DFT results

| crystal | space group | case | functional | result | measured |
|---|---|---|---|---|---|
| CuFeSb | P4/nmm | - | PBEsol+SOC | density of states within about 0.2 eV of the Fermi level 0.480 states/eV per atom; largest spin moment on one atom 2.419 μB; largest orbital moment on one atom, in size 0.083 μB | ordered moment 1.5 μB (for Fe, neutron powder diffraction) |
| Al$_2$Co$_4$GeIn | Pmmm | - | PET-OMat-S (machine-learned potential) | transverse speed of sound in a polycrystal 2.743 km/s; elastic Debye temperature 392.2 K | - |
| B2NP | P-4m2 | -3% biaxial strain in the (110) plane | PET-OMat-S (machine-learned potential) | lowest optical phonon at the zone centre (negative if imaginary) 276.3 cm⁻¹ | - |
| Ag$_2$MgSn | P4/mmm | - | PBEsol | resistivity times mean free path, ρλ (in the basal plane) 10.84 10⁻¹⁶ Ω m²; resistivity times mean free path, ρλ (along c) 9.414 10⁻¹⁶ Ω m²; Poisson's ratio (Hill average) 0.367; longitudinal speed of sound in a polycrystal 3.757 km/s; transverse speed of sound in a polycrystal 1.724 km/s; elastic Debye temperature 217.0 K | - |
| K4HClBr2 | P2/m | - | PET-MAD-S 1.6 (machine-learned potential) | bulk modulus 15 GPa | - |
| D022 Ni$_3$V | - | uniaxially strained by -0.8% along [001] | LAK | density of states within about 0.2 eV of the Fermi level 0.578 states/eV per atom; mean Fermi velocity 2.994 10⁵ m/s | - |
| SrTaIr2Al | I-4m2 | - | PBEsol | lowest optical phonon at the zone centre (negative if imaginary) 116.7 cm⁻¹; resistivity from phonons at 300 K (in the basal plane) 41.44 μΩ cm; resistivity from phonons at 300 K (along c) 47.78 μΩ cm; electron-phonon coupling constant λ 0.421; electrons' mean free path at 300 K 4.153 nm | - |
| fluorite-type SrCl2 | Fm-3m | -2.4% uniaxial strain along [110], other dimensions held | PBEsol+D3(BJ) | energy relative to the unstrained cell 3.399 meV/atom; uniaxial stress, positive in tension -1.559 GPa | - |